Crystal	Space group	System	Functional	Remark	Result	measured
monoclinic Ga$_4$SnO$_8$	C2/m	-	hybrid DFT (HSE06)	-	formation energy from the elements -1.89 eV atom⁻¹	-
rhombohedral Hf$_4$C$_3$N	R-3m	(01-18) facet	r²SCAN+rVV10	-	surface energy γ 2.10 J m⁻²	-
Ba3Ir4In4	I-43m	(110) surface	DFT (r2SCAN)	-	work function 2.38 eV	-
Mg2Ti3O8	P63mc	neutral O vacancy	DFT (r2SCAN)	-	change in net magnetic moment per vacancy 1.86 μB	-
monoclinic Ga$_3$Ru(NO$_2$)$_4$(NO$_3$)$_{16}$	C2	(10-1) facet	r²SCAN+rVV10	may be polar	surface energy γ 0.25 J m⁻²	-
tetragonal Rb$_2$SnTe$_5$	I4/mcm	-	r²SCAN+rVV10	-	bulk modulus B$_0$ 20 GPa	-
orthorhombic KCuO	Cmcm	-	DFT (r2SCAN)	-	V/N 21.2 Å3/atom	KCuO (I-4m2): volume 19.82 Å³/atom (diffraction)
monoclinic CuMg$_2$InSe$_4$	Cm	-	r²SCAN+rVV10	-	density 4.48 g/cm3; energy relative to competing phases 45 meV/atom; cohesive energy 3.61 eV atom⁻¹	-
wurtzite BP	P63mc	-	hybrid DFT (HSE06)	-	formation energy from the elements -0.48 eV atom⁻¹	BP (phase not stated): formation enthalpy -27.6 kcal/mol (298 K, crystalline, fluorine bomb calorimetry)
chalcopyrite ZnSiAs$_2$	-	-	HSE06 with spin-orbit coupling where it matters, averaged at 300 K, over all directions	-	HSE06 mean hole effective mass m$_h$* 0.37 m_e	-
tetragonal NbFe$_3$Ni$_{12}$	P4/mmm	-	DFT (r2SCAN)	-	formation energy from the elements -0.14 eV atom⁻¹	-
Cd2TeSe	R3m	-	hybrid DFT (HSE06)	-	theoretical band-gap energy 1.06 eV	-
tetragonal Nb$_3$Ga	P4$_2$/n	(100) facet	r²SCAN+rVV10	-	surface energy γ 2.50 J m⁻²	-
hexagonal GdFe$_4$B	P6/mmm	(10-11) facet	DFT (r2SCAN)	-	work function 3.53 eV	-
trigonal In$_{36}$TcTe$_{18}$Se$_{17}$	P3m1	-	DFT (r2SCAN)	-	density 5.49 g/cm3; energy relative to competing phases 65 meV/atom; cohesive energy 2.95 eV atom⁻¹	-
Sr3Be2O5	P21/c	-	r²SCAN+rVV10	-	theoretical band-gap energy 4.52 eV	-
tetragonal RbFe$_2$P$_2$	I4/mmm	interstitial Zn	DFT (r2SCAN)	-	relaxation volume Ω$_{rel}$ of an interstitial zinc atom 15.7 Å^3; change in total magnetic moment of the cell on adding one Zn atom 0.43 μB	-
orthorhombic MgGaO(BO$_3$)	Pnma	(010) facet	r²SCAN+rVV10	-	semilocal ionisation potential IP = E$_{vac}$ − E$_V$ 5.94 eV; EA (semi-local DFT) 1.81 eV	-
cubic Zn$_2$V$_2$O$_7$	Fd-3m	-	DFT (r2SCAN)	-	shear modulus 92 GPa; modulus of elasticity 238 GPa	-
CaSiF6	R-3	-	r²SCAN+U, scaled to measurement	-	Mn²⁺ luminescence energy from r2SCAN+U 2.38 eV	-
orthorhombic CrCu$_{48}$Sn$_{15}$	Fmm2	-	DFT (r2SCAN)	the magnetic order is undecided	highest magnetic moment on any atom 3.61 μB; μ_0M_s 0.00 T; Fermi-level spin polarization magnitude 0.00 %; min(E$_{non}$-FM) − E$_{FM}$ -4 meV per magnetic atom	-
rhombohedral Zr$_4$Al$_2$S	R-3m	-	DFT (r2SCAN)	-	bulk modulus B$_0$ 101 GPa	-
hexagonal CaRh$_6$Sb$_4$	P-6m2	-	r²SCAN+rVV10	-	density 9.61 g/cm3; energy relative to competing phases -19 meV/atom; cohesive energy 4.97 eV atom⁻¹; DOS(E$_F$) 0.49 per eV per atom	-
cubic PaMgPt$_2$	Fm-3m	-	DFT (r2SCAN)	-	V/N 19.4 Å3/atom	-